Computed values

Crystal; Symmetry; System; Method; Remark; Result; measured
gas-phase reaction TiCp(OMe)3 + HF → TiCpF(OMe)2 + MeOH; -; -; CCSD(T)//PBE0-D3(BJ); "not checked against measurements; the reactants first form a complex; the barrier from the reactants' complex may be much higher"; activation enthalpy at 298 K (one step, from separated reactants) -13.4 kJ/mol; -
Ga-P bond breaking by acid hydrolysis (H3O⁺, aqueous) in the Ga(OH)2(H2O)-PH2 cluster model of GaP; -; extra explicit H2O: 2, etchant: 1 mol/L, reaction type: hydrolysis; LC-ωPBE-D3(BJ)/SMD//B3LYP-D4; "this method missed its lab check; includes the metal's uptake of water; the metal may hold too few waters"; "Gibbs energy of the reactant complex relative to the separated reactants (25 °C) -25.2 kJ/mol; Gibbs energy of the first transition state relative to the separated reactants (3 H transfers, 25 °C) 30.3 kJ/mol; Gibbs energy of the product complex relative to the separated reactants (25 °C) -21.3 kJ/mol"; -
amorphous-phase HfSiO4; -; one N2 molecule, at the minimum-energy site of one simulation cell, centre 2.97 Å from the closest atom of the guest-free glass, closest contact N···O = 2.84 Å; r2SCAN on r2SCAN+rVV10 geometries; "not checked against measurements; a learned potential made the glass"; solution energy (from the free gas, negative if bound) -0.04 eV; -
6-atom Co cluster on bare Ta-terminated θ-TaN(0001); -; without surface reaction; r2SCAN+rVV10; "this method missed its lab check; the program warned about an electronic state; the slab's magnetism may be an artefact"; energy of the heaped or upright form less the flat-lying form 1.53 eV; -
Al at the Σ19 (116)[1-10] symmetric tilt grain boundary in bcc Mo; -; 1.63 solute atoms per nm²; RPBE; the same calculation in r2SCAN missed its lab check; segregation energy from its most stable site in bulk Mo (negative if bound) (most stable site) -0.58 eV; -
clean (-111) surface of monoclinic HfO2; -; one impact of a neutral 5 eV O atom, incident along the normal, aimed at a point 0.1 Å from the highest Hf atom, on a line that passes 1.69 Å from O at the top and 0.10 Å from Hf 0.9 Å below the top, slab at 0 K, at the moment of the greatest force on the projectile; RPBE on r2SCAN geometries; "not checked against measurements; one trajectory, not a mean"; potential energy (relative to the slab at rest and the projectile far away) 4.19 eV; -
half-Heusler MgPdSb; -; -; r2SCAN; -; lattice constant a 6.294 Å; a = 6.284 Å (polycrystal, powder XRD)
the reaction TiI2* → TiI* + I* on Al-terminated Al3Ti(110); -; -; RPBE//rev-vdW-DF2; this method puts whole depositions too far uphill; reaction energy (each species adsorbed separately) 0.33 eV; -
surface reaction SiH3F(a) → SiH3(a) + F(a) on the Si termination of hexagonal MoSi2(10-11); -; -; r2SCAN+rVV10//rev-vdW-DF2; the same calculation in rev-vdW-DF2 missed its lab check; "activation barrier from the adsorbed reactant 0.76 eV; energy of the transition state relative to the gas-phase reactant 0.50 eV"; -
gas-phase abstraction Ru(C2H5)Cp(CO)2 + CH3 → Ru(C2H4)Cp(CO)2 + CH4; -; -; ωB97X-D3(BJ); -; "C-H distance (reacting bond in the first reactant) 1.10 Å; C-H Mayer bond order (reacting bond in the first reactant) 0.97; Hirshfeld charge on the Ru in the first reactant 0.33 e; Hirshfeld charge on the C at the reaction site in the first reactant -0.14 e"; -
clean (110) surface of RuAl; -; Si atom (bonded to 3 H and Cl) of intact adsorbed SiH3Cl, adsorbed at an areal density of 1.00/nm²; RPBE ΔSCF on r2SCAN+rVV10 geometries; "not checked against measurements; at best metastable, as a reacted form is lower"; core-level Si 2p3/2 binding-energy shift (relative to Si bonded to 3 H and Cl in gaseous SiH3Cl, after adding the adsorbate-free surface's work function) -1.87 eV; -
Al vacancy on Al-terminated fluorite PtAl2(111); -; unreconstructed surface, lowest-energy termination; r2SCAN; not checked against measurements; "Vineyard attempt frequency 37 THz; magnitude of the saddle's imaginary frequency 1.7 THz"; -
clean W(110); -; "Mo(CO)6 adsorbed on a full inhibitor layer of N,N-dimethylaniline (bound by PhNMe2 → C8H10N* + ½ H2; 2.0 per nm²), simulation cell cross-section 1.48 nm²"; transition-state theory on r2SCAN+rVV10; "not checked against measurements; with estimated vibrations"; log10 of the rate constant of molecular desorption in s⁻¹ (150 °C) 12.6; -
quartz (SiO2); P3_221; Fe_Si, q = +1, S = 3/2, approximately C2 symmetry; DD-PBE0 on HSE06 geometries; -; "net spin on all the Fe atoms 3.25 electrons; net spin on all the O atoms -0.29 electrons; net spin on all the Si atoms 0.05 electrons"; -
scission of CH2CHCHCCH2* into CH2CCHCCH2* and H* on the (011) face of PtSi terminated by Si (axes b < a < c); -; -; RPBE//rev-vdW-DF2; -; "activation barrier from the adsorbed reactant 1.98 eV; energy of the transition state relative to the gas-phase reactant -0.02 eV"; -
Si3Ge in the P-4m2 structure with 2.08% substitution of Si by As (7.5×10²⁰ cm⁻³); -; ordered alloy, periodic array of neutral dopants, site beside 2 Si and 2 Ge, at the undoped r2SCAN lattice, site symmetry mm2, no spin-orbit coupling; TASK on r2SCAN geometries; "the same calculation in HSE06 missed its lab check; another form is close in energy, and other methods may prefer it"; "optical effective mass (undoped host with as many electrons in rigid bands) 0.433 m_e; unscreened plasma energy (undoped host with as many electrons in rigid bands) 1.55 eV"; -
a free-standing (-201) film of 8 cation layers cut from β (C2/m) Ga2O3; -; indexed on a 12.2 × 3.0 × 5.8 Å cell, bare; LDA on r2SCAN+rVV10 geometries; not checked against measurements; "surface energy (mean of both faces) 1.07 J/m2; energy relative to the bulk β (C2/m) phase 188.0 meV per cation; magnitude of the difference between its faces' vacuum levels 0.00 eV"; -
dissociation of gas-phase C2H5Cl⁺ into C2H5⁺ and Cl; -; parent molecule: chloroethane; ωB97M-V//ωB97X-D3(BJ); not checked against measurements; dissociation energy at 0 K 0.79 eV; -
Si(100)-(2×1):H with one H per dimer atom; -; "etch step (*Si)SiBr3 + HBr(g) → *SiH + SiBr4(g) (HBr breaking the last Si-Si back bond; once the site has reacted with 2 HBr), supercell cross-section 1.18 nm²"; HSE06-D3(BJ)//r2SCAN+rVV10 with a ωB97M-V cluster correction; "r2SCAN+rVV10 missed its lab check on barriers; a lower path may exist; may include the relief of strain in an etched pit"; reverse barrier (from the adsorbed products) 3.22 eV; -
a-InGaZnO4 (low density, 4.75 g/cc); -; Ga atom (bonded to 4 O at 1.80 to 1.88 Å) (the higher in coupling of 2 such), defect-free, melt-quenched sample 4; LAK on r2SCAN geometries; "such values missed their lab check; a learned potential made the glass"; quadrupole coupling C_Q of ⁷¹Ga -15.9 MHz; -
gas-phase conversion of MoO2Br2 to MoO2(NH2NH)Br via protonolysis by N2H4 with release of HBr; -; -; ωB97X-D3(BJ); -; "reaction entropy at 298 K and 1 bar -13.7 J/(mol K); zero-point contribution to the reaction enthalpy -12.5 kJ/mol"; -
Ge (Fd-3m) with P on 1.56% of the Ge sites (6.8×10²⁰ cm⁻³); -; periodic array of neutral dopants, at the undoped r2SCAN lattice, no spin-orbit coupling, conduction band edge taken at L; HSE06 on r2SCAN geometries; not checked against measurements; "energy of the conduction valley at Γ relative to the band edge (undoped host) -0.042 eV; change on doping in the energy of the conduction valley at Γ relative to the band edge -0.015 eV; energy of the conduction valley at 0.81 of the way from Γ to X relative to the band edge (undoped host) 0.322 eV; change on doping in the energy of the conduction valley at 0.81 of the way from Γ to X relative to the band edge 0.022 eV"; -
a-In–Ga–Zn–O with cation ratio In:Ga:Zn = 4:2:3; -; O atom (neighbours Ga at 1.87 Å (which has 4 O), In at 2.04 Å (5 O), In at 2.19 Å (6 O)), defect-free, melt-quenched sample 1, broadened by 1 eV, energy scale aligned to the experimental peak of ZnO; r2SCAN with half a core hole; "not checked against measurements; a learned potential made the glass"; "peak cross-section of the O K-edge absorption (1st of 3 peaks) 0.93 Mb; peak cross-section of the O K-edge absorption (2nd of 3 peaks) 1.07 Mb; peak cross-section of the O K-edge absorption (3rd of 3 peaks) 1.06 Mb"; -
single Bi atom on unsupported 1H-phase WS2 monolayer with a W vacancy and three of the S atoms bonded to it also missing, cut from the upper face; -; as adsorbed, incident from above, supercell with 77 atoms in the sheet; HSE06+rVV10 on r2SCAN+rVV10 geometries; -; "highest filled level relative to the vacuum (on the atom's side) -5.58 eV; lowest empty level relative to the vacuum (on the atom's side) -4.84 eV"; -
gas-phase reaction e + MgBr(NH2) → NH2⁺ + MgBr + 2e; -; -; ωB97M-V//ωB97X-D3(BJ); not checked against measurements; thermochemical threshold energy at 0 K 14.70 eV; -
CFO* dissociation to CF* + O* at the (0001) surface of cobalt; -; -; harmonic transition-state theory on r2SCAN+rVV10//rev-vdW-DF2; the same calculation in rev-vdW-DF2 missed its lab check on barriers; "log10 of the forward rate constant in s⁻¹ (200 °C) 3.4; log10 of the forward rate constant in s⁻¹ (300 °C) 5.0; log10 of the forward rate constant in s⁻¹ (400 °C) 6.1; log10 of the backward rate constant in s⁻¹ (300 °C, per site at unit coverages) 2.8"; -
reaction [Au(NH3)(H2O)]⁺ + NH3 ⇌ [Au(NH3)2]⁺ + H2O in aqueous solution; -; -; ωB97M-V/SMD//B3LYP-D4 with 12 explicit outer waters plus a DLPNO-CCSD(T) correction found without them; "the same calculation in ωB97M-V/SMD missed its lab check; the method's mean absolute error on like measurements is 2.3 log units"; log10 of the binding constant at 25 °C 12.8; -
CH2C(CH2)CO adsorbate on Ru(10-11); -; -; rev-vdW-DF2; -; "shortest bond from adsorbate C to surface Ru 2.10 Å; shortest bond from adsorbate O to surface Ru 2.10 Å; longest C-H bond length within the adsorbate 1.11 Å; longest C-C bond length within the adsorbate 1.48 Å; C-O bond length within the adsorbate 1.37 Å"; -
gaseous CBr3I; -; name: tribromoiodomethane; binary-encounter-Bethe (BEB) theory on Hartree-Fock orbitals with an ωB97M-V threshold; not checked against measurements; "peak total electron-impact ionization cross section 18.4 Å²; electron energy at the peak of the ionization cross section 61 eV"; -
polar orthorhombic (Pca21) Hf0.5Zr0.5O2 with Gd on 6.25% of the cation sites, Ti on 3.12% of the cation sites and compensating vacancies on 1.56% of the O sites; -; stress-free, one quasi-random Zr15Hf14Gd2TiO63 cell, uniform polarization reversal with the polar and spacer layers swapping roles; HSE06 on r2SCAN+rVV10 geometries; 4f levels left out; calculated band gap (at the transition state) 4.45 eV; -
bare (100) surface of TiN; -; ordered monolayer of the amine C12H27N (R-NH2 → RNH2*, R = dodecyl), surface density 3.74 molecules per nm², 1 in each cell; rev-vdW-DF2; "this kind of calculation missed its lab check; such changes were mostly too negative"; change in work function on coating -1.59 eV; -
near-interface N dangling bond with mixed back bonds (two Si, one Ga) for Si3N4 on polar-oriented Al0.25Ga0.75N; -; 1.5 Å into the amorphous Si3N4 from interface 1, the metal face, (0001), of Al0.25Ga0.75N against Si3N4, total charge 0, reaction: N• + H2 → N-H + H; RPBE + transition-state theory with a kT/h prefactor; "one path at one site in one model; the released atom ends up bonded, not free; more than one step, with one saddle converged; not checked against measurements"; "log10 of the zero-point-corrected reverse rate per second (at 125 °C) -11.9; log10 of the zero-point-corrected reverse rate per second (at 400 °C) -1.5"; -